Computed values

compound & symmetry & system & method & remark & result & experiment \\
\hline
HgZnSn2Bi4 & I-4, #82 & - & r²SCAN+SOC & doubtful: it includes the strain energy of another functional's geometry & formation energy 0.08 eV/atom & - \\
KInS2 & P3m1, #156 & - & hybrid DFT (HSE06) & - & volume 26.2 Å³/atom & KInS2 (C2/c): volume = 27.91 Å³/atom (diffraction) \\
Sr4ZrPb3O12 & P-1, #2 & - & DFT (PBEsol) & - & calculated band gap 1.39 eV & - \\
β-sodium disulfide & P6_3/mmc, #194 & - & PET-OMat-S (machine-learned potential) & - & volume 22.6 Å³/atom & NaS (R-3m): volume = 26.23 Å³/atom (diffraction) \\
NaZr2BiTe2 & R-3m, #166 & at 3 GPa & DFT-LDA & - & calculated band gap 0.00 eV & - \\
copper(I) tetracyanoborate & P-43m, #215 & - & r²SCAN+D4 & - & lowest optical phonon at the zone centre (negative if imaginary) 78.38 cm⁻¹; mean electronic relative permittivity 3.140; long-wavelength refractive index (mean over directions) 1.772; birefringence (extraordinary less ordinary index) 0.000 & - \\
Cs2LiRhCl6 & P-3m1, #164 & - & hybrid DFT (HSE06) & - & calculated smallest direct gap 3.523 eV & - \\
TiIr2Au & P4/mmm, #123 & using the TiIr2Cu cell parameters & r²SCAN+SOC & - & density of states within about 0.2 eV of the Fermi level 0.545 states/eV per atom; mean Fermi velocity 4.294 10⁵ m/s & - \\
W5Ag & Cmmm, #65 & -2% (001) biaxial strain & hybrid DFT (HSE06) & - & density of states within about 0.2 eV of the Fermi level 0.453 states/eV per atom; energy relative to the unstrained cell 21.99 meV/atom; mean in-plane stress, positive in tension -11.58 GPa & - \\
MgCuF4 & P2_1/c, #14 & - & BEEF-vdW & - & calculated band gap 0.59 eV & - \\
La3Fe6SiGe2 & C2/m, #12 & - & DFT (r2SCAN) & - & mean distance from Si to its 6 nearest neighbours 2.394 Å; mean distance from Ge to its 6 nearest neighbours 2.445 Å & - \\
SrCa2PbTe4 & P2/m, #10 & - & GLLB-SC & - & calculated band gap 3.54 eV & - \\
R-niobium(V) oxide & - & [001] axis strained by -3%, remaining dimensions unchanged & DFT (PBEsol) & - & calculated band gap 1.89 eV & unstrained Nb2O5 (amorphous): band gap = 3.4 eV \\
In3P2Sb & Cm & - & PET-OMAD-S (machine-learned potential) & - & elastic Debye temperature 237.2 K & - \\
In2SnSTe2 & P3m1, #156 & - & DFT (PBEsol) & - & lowest optical phonon at the zone centre (negative if imaginary) 50.91 cm⁻¹ & - \\
Ca5VO6 & C2/m, #12 & under uniaxial strain of +1% in the [010] direction & r²SCAN+D3(BJ) & not the ground state & largest spin moment on one atom 2.416 μB & - \\